Computed values

optB88-vdW gives a (001) thin film of CaSn₂Te₃ (thickness ≈ 13 Å, indexed as {110} in the underlying cubic cell) an E_vac − E_CBM of 4.66 eV. DFT (PBEsol) gives As substituting for N (next to 6 Ta) in Ta2MoN3 (space group P-6m2) (1 in 12) a DOS within ~0.4 eV of EF of 0.333 states/eV per atom. r²SCAN+D3(BJ) predicts that an isolated sheet of ordered In₂S₁.₅Se₁.₅ (space group #6) (1 ML) has an average distance from each atom to its closest neighbor of 2.561 angstrom, a thickness excluding van der Waals radii of 11.77 angstrom, a lattice parameter a of 3.864 angstrom and a unit-cell edge length b of 9.586 angstrom. PET-OMAD-S (machine-learned potential) predicts that V₃Ru₃Ga₂ (space group #160) has an arithmetic mean of the Voigt and Reuss shear moduli of 76.64 GPa, a Young's modulus (Voigt–Reuss–Hill average) of 206.3 GPa, an elastic stiffness coefficient c11 of 344.2 GPa, an elastic stiffness coefficient c12 of 171.1 GPa, an elastic stiffness coefficient c13 of 154.7 GPa and an elastic stiffness coefficient c33 of 358.5 GPa. DFT-LDA predicts that PdPtAg₂O₄ (space group #10) has a computed energy gap of 0.00 eV. r2SCAN meta-GGA gives the (100) surface of FeSb2O6 (space group P42/mnm) (9.4 Å film) an average distance from each atom to its closest neighbor of 1.965 angstrom, a geometric slab thickness excluding atomic radii of 8.961 angstrom and a minimum atomic pair distance r_min of 1.891 angstrom. vdW-DF predicts that the (001) surface of HfVO4 (space group P21/c) (9.7 Å film) has a max. atomic spin moment ms of 1.005 μB. N12 gives the (110) ordered Hf₀.₅Zr₀.₅O₂ surface (space group #141) (3.6 Å slab) (remark: doubtful: it includes the strain energy of another functional's geometry) an E_surf of 0.87 J m⁻². HSE06 hybrid DFT gives the (001) In₂Se surface (space group #63) (6.0 Å slab) a computed energy gap of 0.00 eV. DFT (PBEsol) gives Sn₃PS₄F₃ (space group #146) a lattice parameter a of 12.47 angstrom and a c-axis lattice parameter of 5.541 angstrom. DFT (PBEsol) gives TiSnS2Se2 (space group Imm2) a DOS within ~0.4 eV of EF of 0.322 states/eV per atom. PBEsol+DMFT predicts that BaCu₃O₄ (space group #223) has a largest lasting magnetic moment of any d shell in the paramagnetic regime of 0.845 μB and a max. instantaneous d moment of 0.942 μB. r2SCAN meta-GGA gives neutral interstitial Li (Liᵢ) in Ba₆Os₂N₆O (space group #148) (30 atoms per supercell) a DOS within ~0.4 eV of EF of 0.263 states/eV per atom, a spin polarization around the Fermi energy of 31.12 %, a net spin magnetisation per cell of 3 μB and a max. atomic spin moment ms of 0.603 μB. HSE06 hybrid DFT predicts that neutral As on the P site (As_{P}) (next to 3 Ga and 1 In) in In₅GaP₂As₄ (space group #156) (48-atom supercell, referenced to the pure elements) (remark: doubtful: it includes the strain energy of another functional's geometry) has a formation enthalpy of -0.20 eV. r2SCAN meta-GGA predicts that a neutral Xe interstitial in CaIn2PbCl6 (space group R3) (30-atom cell, from the pure elements) has a formation enthalpy of 0.64 eV. r2SCAN meta-GGA predicts that BaRhCu₂ (space group #166) has a ΔHf of -0.11 eV atom⁻¹. r²SCAN+SOC predicts that the (110) Ca₅RhPd₄ surface (space group #123) (7.4 Å slab) has a WF of 3.33 eV. HSE06+D3(BJ) gives Ga8Te3Se4S (space group P1) a computed widest DOS gap near the Fermi level EF of 1.364 eV and a computed gap between the highest occupied and lowest unoccupied levels of 1.364 eV. r²SCAN+D3(BJ) gives Rb substituting for Sr in Sr2AlNbO6 (space group Fm-3m) (1 in 8) a substitution energy E_sub of 5.33 eV. LC-ωPBE gives Se replacing O (Se_{O}) (site 2 of 3) in Sr₂SnO₄ (space group #138) (on 1 of 16 sublattice sites) a computed widest DOS gap near the Fermi level EF of 8.152 eV and a computed gap between the highest occupied and lowest unoccupied levels of 8.152 eV. When undoped Sr2SnO4 (Cmce) is measured, the optical gap is 4.6 eV (roughly, at an unstated temperature, by optical absorption). MS-B86bl predicts that NiAuSnSb (space group #156) has a DOS within ~0.4 eV of EF of 0.437 states/eV per atom. PET-MAD-S 1.6 (machine-learned potential) gives Au₂Sn₃ (space group #194) (remark: without LO-TO splitting) a highest optical phonon frequency at Γ of 139 cm⁻¹. r2SCAN meta-GGA gives Ag substituting for Au (next to 10 Au and 2 Ni) in NiAu7 (space group Fm-3m) (1 in 28) a lattice parameter a of 8.115 angstrom, an avg. dopant–NN distance (12 neighbors) of 2.867 angstrom and a volume change per atom of -0.066 %. r²SCAN-L gives Pd₈Te (space group #139) (remark: doubtful: it includes the strain energy of another functional's geometry) a ΔHf of -0.11 eV atom⁻¹. r²SCAN+rVV10 gives vanadium replacing Ru in NbRu₂Al (space group #225) (on 1 of 16 sublattice sites) a substitution energy E_sub of 1.12 eV. DFT (PBEsol) predicts that BaSrV4Mo2O16 (space group C2/m) has a D_calc of 3.984 g/cm³, an average distance from each atom to its closest neighbor of 1.813 angstrom, a lattice parameter a of 16.73 angstrom, a unit-cell edge length b of 5.538 angstrom, a c-axis lattice parameter of 9.597 angstrom and a conventional-cell β of 124.7 deg. r2SCAN meta-GGA predicts that B substituting for C in V4SnC2Se (space group P-6m2) (1 in 8) has a substitution energy E_sub of 0.31 eV. BLYP predicts that the (112̄0) Cd₄HgS₂Se₃ surface (space group #160) (6.4 Å slab) has an E_vac − E_CBM of 3.86 eV. r2SCAN meta-GGA predicts that a neutral native N interstitial (Nᵢ) in Ca₃NTe (space group #221) (40-atom supercell, referenced to the pure elements) has a formation enthalpy of -1.02 eV. r2SCAN meta-GGA predicts that the (110) Ag₇In₃ surface (space group #12) (8.1 Å slab) has a WF of 4.22 eV. optB88-vdW gives the (100) surface of Ba2In3Bi2 (space group C2/m) (5.8 Å film) (remark: doubtful: it includes the strain energy of another functional's geometry) an E_surf of 0.43 J m⁻². HSE06 hybrid DFT gives Br replacing Te (Br_{Te}) in Zr₆VTe₂ (space group #189) (16.7% Br-doped) a DOS within ~0.4 eV of EF of 0.620 states/eV per atom.